Q: What does r2SCAN+SOC give for Ti$_{2}$Si$_{2}$O$_{7}$ (C2/m, no. 12) (uniaxial strain ε = +2.25% along [010])?
A: The mean density of states in a window of roughly ±0.4 eV centred on E$_{F}$ is 0.334 states/eV per atom, the largest local magnetic moment (spin contribution) is 0.893 μB and the maximum absolute local orbital moment is 0.012 μB.

Q: What does PBEsol give for CaFe4Sb12 (Im-3) (spins ferromagnetic)?
A: The unit-cell edge length a is 9.064 Å, the crystal density is 7.691 g/cc and the mean nearest-neighbor separation is 2.569 Å.
Experiment gives CaFe4Sb12 (Im-3) a = 9.14 Å (powder, 3 K, diffraction).

Task: estimate the HSE06 result for Mn$_{4}$N (Pm$\bar{3}$m, no. 221) (uniaxial strain ε = +0.8% along [111]) (remark: doubtful).
Answer: strain energy per atom 0.460 meV per atom and stress along the uniaxial loading direction (positive for tension) 1.268 GPa

Task: estimate the PBEsol result for Hf$_{2}$TaWCr$_{8}$ (P$\bar{4}$m2, no. 115) (remark: without LO-TO splitting).
Answer: highest Γ-point phonon frequency 409 cm⁻¹

Q: What does PBEsol give for Ga2AlAs3 (I-4m2) (+2.4% biaxial strain in the (001) plane) (remark: without LO-TO splitting)?
A: The highest Γ-point phonon frequency is 358 cm⁻¹.

Task: estimate the SevenNet-l3i5+D3(BJ) (machine-learned potential) result for LiAlTiSe$_{4}$ (I$\bar{4}$, no. 82).
Answer: lowest ω$_{opt}$(Γ) (< 0 if imaginary) 64.58 cm⁻¹

Q: What does PET-MAD-S 1.6 (machine-learned potential) give for MgHF (Cmmm, no. 65)?
A: The mean atomic volume is 10.6 Å³ per atom.

Q: What does PBEsol give for Pb$_{2}$ZnMoO$_{6}$ (I4/m, no. 87)?
A: The formation enthalpy is -1.58 eV per atom.